Computed values

tetragonal HfH2 | DFT-r2SCAN | basal-plane resistivity due to electron-phonon scattering at room temperature: 12.99 μΩ-cm | e-ph resistivity at room temperature (I ∥ c): 13.31 μΩ-cm | electron-phonon coupling constant λ: 0.226 | average distance an electron travels between collisions at room temperature: 15.63 nm
Ga2Au in Fm-3m, -1.5% uniaxial strain along [001] | DFT-PBEsol | basal-plane resistivity due to electron-phonon scattering at room temperature: 9.309 μΩ-cm | e-ph resistivity at room temperature (I ∥ c): 9.842 μΩ-cm | electron-phonon coupling constant λ: 0.512 | average distance an electron travels between collisions at room temperature: 11.57 nm; vs expt.: unstrained Ga2Au (Fm-3m): resistivity 13 μΩ cm (295 K, quoted from Jan et al.); unstrained Ga2Au (fluorite, Fm-3m): electron–phonon coupling constant 0.442 (single crystal, by McMillan's formula, from measured Tc, assuming mu* = 0.1)
body-centered cubic Li, -2.25% biaxial strain in the (111) plane, other dimensions held | DFT-PBEsol (remark: doubtful: differences from other cells or methods may come from unequal k-meshes, smearings or other settings) | basal-plane resistivity due to electron-phonon scattering at room temperature: 11.39 μΩ-cm | e-ph resistivity at room temperature (I ∥ c): 12.36 μΩ-cm | electron-phonon coupling constant λ: 0.501 | average distance an electron travels between collisions at room temperature: 10.92 nm; vs expt.: unstrained Li (Im-3m): resistivity 8.55 μΩ cm (DC); unstrained Li (phase not stated): electron–phonon coupling constant 0.4 (recommended thermodynamic lambda)
D019 SnNi3 | DFT-PBEsol | basal-plane resistivity due to electron-phonon scattering at room temperature: 16.56 μΩ-cm | e-ph resistivity at room temperature (I ∥ c): 6.521 μΩ-cm | electron-phonon coupling constant λ: 0.148 | average distance an electron travels between collisions at room temperature: 13.04 nm; vs expt.: resistivity 6.5 μΩ cm (single crystal, 300 K, resistivity with current along c)
MoTaW2 in P4mm, on the lattice of TiTaW2 | DFT-PBEsol (remark: doubtful) | basal-plane resistivity due to electron-phonon scattering at room temperature: 4.134 μΩ-cm | e-ph resistivity at room temperature (I ∥ c): 4.425 μΩ-cm | electron-phonon coupling constant λ: 0.209 | average distance an electron travels between collisions at room temperature: 21.91 nm
CsCl-type AlRh, -1.5% uniaxial strain along [111] | DFT-PBEsol | basal-plane resistivity due to electron-phonon scattering at room temperature: 4.294 μΩ-cm | e-ph resistivity at room temperature (I ∥ c): 4.199 μΩ-cm | electron-phonon coupling constant λ: 0.115 | average distance an electron travels between collisions at room temperature: 56.93 nm
AuScGe in P6_3mc, at 5 GPa | DFT-PBEsol (remark: doubtful) | basal-plane resistivity due to electron-phonon scattering at room temperature: 39.02 μΩ-cm | e-ph resistivity at room temperature (I ∥ c): 112.9 μΩ-cm | electron-phonon coupling constant λ: 0.341 | average distance an electron travels between collisions at room temperature: 47.35 nm; vs expt.: AuScGe (P63mc) at ambient pressure: resistivity 60 μΩ cm (polycrystal, 300 K)
PtRu2 in P-3m1 | DFT-PBEsol | basal-plane resistivity due to electron-phonon scattering at room temperature: 7.931 μΩ-cm | e-ph resistivity at room temperature (I ∥ c): 15.48 μΩ-cm | electron-phonon coupling constant λ: 0.513 | average distance an electron travels between collisions at room temperature: 5.773 nm